Computed values

When Sc2Hf9N12 (R-3m) is calculated with r²SCAN, the heat of formation is -1.89 eV/atom.

We ran r2SCAN+rVV10 on orthorhombic Ti2TaNb (#71) and found that its heat of formation is 0.07 eV/atom.

When tetragonal Hf2Ni (#140) is calculated with r2SCAN+rVV10, the heat of formation is -0.33 eV/atom.

We ran r²SCAN on tetragonal AcPtInSn2 (#99) and found that its heat of formation is -0.76 eV/atom.

When orthorhombic Pd2Pb2Ge (#36) is calculated with r²SCAN, the heat of formation is -0.29 eV/atom.

When trigonal RbAl(SO4)2 (#164) is calculated with r²SCAN, the heat of formation is -2.03 eV/atom.

When tetragonal ZrVAs (#139) is calculated with r²SCAN, the heat of formation is -0.98 eV/atom.

When Gd3Y2Pt2In (I-42m) is calculated with r²SCAN, the heat of formation is -0.88 eV/atom.

When Pd3Pb (Pm-3m) is calculated with PBE, the heat of formation is -0.28 eV/atom. As measured, it has a formation enthalpy of -118.4 kJ/mol (high-temperature direct synthesis calorimetry).

When orthorhombic RbCaI3 (#62) is calculated with r2SCAN+rVV10, the heat of formation is -1.82 eV/atom.

We ran r²SCAN on hexagonal LaCoSi3O9 (#188) and found that its heat of formation is -2.80 eV/atom.

We ran r²SCAN on orthorhombic Rb2ZrO3 (#64) and found that its heat of formation is -2.57 eV/atom.